Computed values

At the DFT (PBEsol) level, ScAlO3 (space group R3c) (+3% biaxial strain in the (0001) plane, other dimensions held) shows a calculated smallest valence-to-conduction band gap at the same k-point of 4.589 eV.
At the HSE06@PBE level, half-Heusler LiZnP ((001)-plane biaxial strain: -2%) shows a calculated smallest valence-to-conduction band gap at the same k-point of 2.523 eV.
At the DFT-LDA level, Pb2SiSe4 (space group P21/c) shows a calculated smallest valence-to-conduction band gap at the same k-point of 1.378 eV.
According to WC, GeSiO4 (space group Cmmm) (uniaxial [100] strain of +1%) has a calculated smallest valence-to-conduction band gap at the same k-point of 3.072 eV.
At the rVV10 level, Cs2PdCl4 (space group P4/mmm) shows a calculated smallest valence-to-conduction band gap at the same k-point of 1.662 eV.
At the GW (G0W0 from PBE) level, SnGe3S4 (space group Pm) shows a calculated smallest valence-to-conduction band gap at the same k-point of 1.565 eV. In experiments on Ge0.75Sn0.25S (Pnma), the smallest direct gap is 1.43 eV (nanostructure, diffuse reflectance).
According to HSE06@PBE, Cs2Te (space group P63/mmc) has a calculated smallest valence-to-conduction band gap at the same k-point of 2.649 eV. As measured, Cs2Te (Pnma) has a band gap of 3.3 eV.
At the PBE+D3(BJ) level, alpha-AlF3 (space group R-3c) shows a calculated smallest valence-to-conduction band gap at the same k-point of 7.525 eV. When it is measured, the band gap is 11.0 eV (approximate value).
According to DFT (PBEsol), TaVMoO8 (space group Cm) (under biaxial strain of -4.5% in the (100) plane, other dimensions fixed) has a calculated smallest valence-to-conduction band gap at the same k-point of 1.813 eV.
According to GW (G0W0 from PBE), MgScGaSnN4 (space group Pm) has a calculated smallest valence-to-conduction band gap at the same k-point of 2.234 eV.
According to DFT (r2SCAN), YTlOSe (space group Pmm2) (+0.8% biaxial strain in the (010) plane) has a calculated smallest valence-to-conduction band gap at the same k-point of 1.632 eV.
According to HSE06@PBE, AlTaO4 (space group Cmmm) has a calculated smallest valence-to-conduction band gap at the same k-point of 3.776 eV.
According to HSE06@PBE, Ge3Si3N8 (space group R3) (+0.8% biaxial strain in the (0001) plane) has a calculated smallest valence-to-conduction band gap at the same k-point of 4.616 eV.
At the DFT (PBE) level, HfGeSi4N8 (space group Pm) (+2.4% biaxial strain in the (001) plane, other dimensions held) shows a calculated smallest valence-to-conduction band gap at the same k-point of 2.941 eV.
According to GW (G0W0 from PBEsol), w-BN (space group P63mc) (uniaxial [1-100] strain of +2.4%) has a calculated smallest valence-to-conduction band gap at the same k-point of 9.687 eV. In experiments on BN (hexagonal (layered), P63/mmc), the smallest direct gap is 6.42 eV (film, 300 K, photocurrent excitation spectroscopy).
At the PBE0@PBE level, InGaAlP3 (space group Cm) shows a calculated smallest valence-to-conduction band gap at the same k-point of 3.068 eV.